Calculations on Sb4S3Se3 [Pm, monoclinic] (+2.4% isotropic strain within the (001) plane) with PET-OMAD-S+D3(BJ) (machine-learned potential) yield a volume of 24 A^3/atom. With LAK, we obtain for WMn [Cmmm] (+3.38% shear strain between [100] and [001]) a net magnetization of 1.1 Bohr magnetons per atom. Calculations on ZnSiN2 [P3m1] with PET-OMat-S (machine-learned potential) (remark: without LO-TO splitting) yield an ω_max(Γ) of 974 1/cm. Calculations on In3Al2P3As2 [Cm, monoclinic] (-0.75% isotropic strain within the (001) plane) with PBEsol yield a volume of 24 A^3/atom. Calculations on CoNi2Cu [R3m, rhombohedral] with PET-OMat-S (machine-learned potential) yield a lowest q = 0 optical phonon frequency ν_opt (minus sign if imaginary) of 94.07 1/cm. With HSE06, we obtain for CdHgBr4 [P-4m2, tetragonal] (-1% isotropic strain within the (001) plane) a calculated VBM–CBM gap of 2.7 eV. With MACE-MPA-0 (machine-learned potential), we obtain for Ti3GeO8 [P2/m, monoclinic] a volume of 10 A^3/atom. Calculations on LaLuAl2O6 [Imm2, orthorhombic] (-1% isotropic strain within the (100) plane) with MACE-MPA-0 (machine-learned potential) yield a volume of 11 A^3/atom. With MACE-MPA-0 (machine-learned potential), we obtain for TiTa8AlC6 [P-6m2, hexagonal] a heat of formation of -0.6 eV per atom. With PBE, we obtain for SrB6 [Pm-3m, cubic] (remark: without LO-TO splitting) an ω_max(Γ) of 1201 1/cm. Calculations on TaReS4 [P-6m2] with LDA yield a net magnetization of 0.0 Bohr magnetons per atom. Calculations on NaTi3Se6 [P-3m1, trigonal] with GFN1-xTB (tight binding) (remark: doubtful: it relaxed to a cell whose proportions differ from the given one's by over 8%) yield an electronic density of states near the Fermi level (within about 0.2 eV) of 1.421 states/eV per atom, an elastic constant C11 of 84.57 GPa, an elastic constant C12 of 19.21 GPa, an elastic constant C13 of 22.53 GPa, an elastic constant C33 of 96.28 GPa and an elastic constant C44 of -27.68 GPa. With rev-vdW-DF2, we obtain for Al4P3 [R-3m, rhombohedral] (keeping the Sn4P3 lattice) (remark: doubtful) an electronic density of states near the Fermi level (within about 0.2 eV) of 0.389 states/eV per atom. With PBEsol, we obtain for HfTi7Si8 [Pmmm, orthorhombic] an electronic density of states near the Fermi level (within about 0.4 eV) of 0.589 states/eV per atom. Calculations on B2 CsCl (at p = 1 GPa) with LDA yield a mean clamped-ion dielectric constant of 3.253, a n_∞ (orientational average) of 1.804 and a Δn (n_e − n_o) of 0.000. When CsCl (CsCl type, Pm-3m) at ambient pressure is measured, the electronic permittivity is 2.6 (infrared reflectivity oscillator fit). When CsCl (Pm-3m) at ambient pressure is measured, the refractive index is 1.642 (at 589 nm, coordination number 8). With r2SCAN, we obtain for TiW [Cmmm, orthorhombic] a lowest q = 0 optical phonon frequency ν_opt (minus sign if imaginary) of 148.1 1/cm. Calculations on Sn2Ge3Si3 [Cm, monoclinic] with PBE yield a volume of 25 A^3/atom. With HSE06, we obtain for zincblende InN a calculated lowest direct bandgap of 0.473 eV. When it is measured, the band gap is 0.61 eV (zincblende, direct). With PBE, we obtain for Si4GeC3 [P-43m, cubic] (-2% isotropic strain within the (110) plane) a density of 3.652 g/cm3, a nearest-neighbor distance averaged over all atoms of 1.980 Å, a shortest Ge–X distance (X in the first shell) of 2.202 Å, a largest Ge–ligand distance in the first coordination shell of 2.212 Å and an out-of-plane strain ε_⊥ for the (110) orientation of 1.017 %. With PBEsol, we obtain for HfTa2NbN4 [P2/m, monoclinic] an electronic density of states near the Fermi level (within about 0.2 eV) of 0.382 states/eV per atom. With PBEsol, we obtain for V2O5 [Cm] a calculated lowest direct bandgap of 1.479 eV. As measured, V2O5 (Pmmn) has a smallest direct gap of 2.3 eV (powder, diffuse reflectance). Calculations on SnMgO2 [P4mm] with optB88-vdW (remark: doubtful) yield a m_h* (harmonic average over directions) of 1.742 mₑ. Calculations on YSn3 [Fm-3m, cubic] with SevenNet-0 (machine-learned potential) yield a volume of 27 A^3/atom. Calculations on HfZrTi2O8 [I-4m2] (on the lattice of HfZrSi2O8) with PBE yield a nearest-neighbor distance averaged over all atoms of 1.801 Å and an average nearest-neighbor distance at the 4-coordinate Ti site of 1.751 Å. Calculations on perovskite SrSnO3 [Pnma, orthorhombic] (under uniaxial strain of +1% in the [010] direction) with MACE-MPA-0 (machine-learned potential) yield an energy difference ΔE with respect to the unstrained lattice of 0.797 meV per atom and a uniaxial stress (tension positive) of 1.845 GPa. With PW91, we obtain for TiCrCo4 [F-43m, cubic] (-2.25% isotropic strain within the (001) plane) a net magnetization of 1.2 Bohr magnetons per atom. Calculations on CaMgTe4 [P21/c, monoclinic] with PBE (remark: without LO-TO splitting) yield an ω_max(Γ) of 207 1/cm. Calculations on SnO2 [Fd-3m] with PBE yield a calculated VBM–CBM gap of 1.1 eV. Measurements on SnO2 (P42/mnm) find a band gap of 3.6 eV (0 K). Calculations on a two-dimensional crystal of PbO (keeping the SnO lattice) with PBEsol (remark: doubtful: it relaxed to a cell whose proportions differ from the given one's by over 8%) yield a lowest q = 0 optical phonon frequency ν_opt (minus sign if imaginary) of 62.55 1/cm. With PBEsol, we obtain for Zr2Nb3N5 [R-3m] (at 20 GPa) an electronic density of states near the Fermi level (within about 0.2 eV) of 0.382 states/eV per atom. With MACE-MPA-0+D3(BJ) (machine-learned potential), we obtain for YAlO3 [R32, rhombohedral] (remark: without LO-TO splitting) an ω_max(Γ) of 692 1/cm. Calculations on PtAu2CoSi4 [Pm] with LDA yield a heat of formation of -0.3 eV per atom.